Computed values

Calculations on Zr3WC4 [R-3m] with r2SCAN meta-GGA yield an incompressibility of 266 GPa.

With r2SCAN meta-GGA, we obtain for Nb₉PS₈ [P-6m2] an incompressibility of 189 GPa.

With r2SCAN+rVV10, we obtain for K2MgAu2 [Immm] an incompressibility of 32 GPa.

Calculations on osmium beryllium germanide (OsBeGe) [I4mm] with r2SCAN meta-GGA yield an incompressibility of 229 GPa.

With r2SCAN meta-GGA, we obtain for the Li-Pt compound Li₄Pt [I4/m] an incompressibility of 39 GPa.

Calculations on B₃AsSe₂ [R3m] with r2SCAN+rVV10 yield an incompressibility of 60 GPa.

Experiment gives CrNbO4 (alloy, P42/mnm) a bulk modulus of 180 GPa. Calculations on chromium niobium oxide (CrNbO₄) [P2/c] with r2SCAN+U yield an incompressibility of 216 GPa.

With r2SCAN meta-GGA, we obtain for the Cu-Ag-Au compound Cu₆AgAu₆ [I4/mmm] an incompressibility of 151 GPa.

Calculations on Ge₄Se [Immm] with r2SCAN meta-GGA yield an incompressibility of 43 GPa.

With r2SCAN+rVV10, we obtain for GaAsHI [P3m1] an incompressibility of 27 GPa.

With r2SCAN+U, we obtain for iron oxide (Fe₅O₇) [F-43m] an incompressibility of 144 GPa.

With r2SCAN+U, we obtain for lead copper oxide (PbCu₂O₂) [C2/c] an incompressibility of 57 GPa.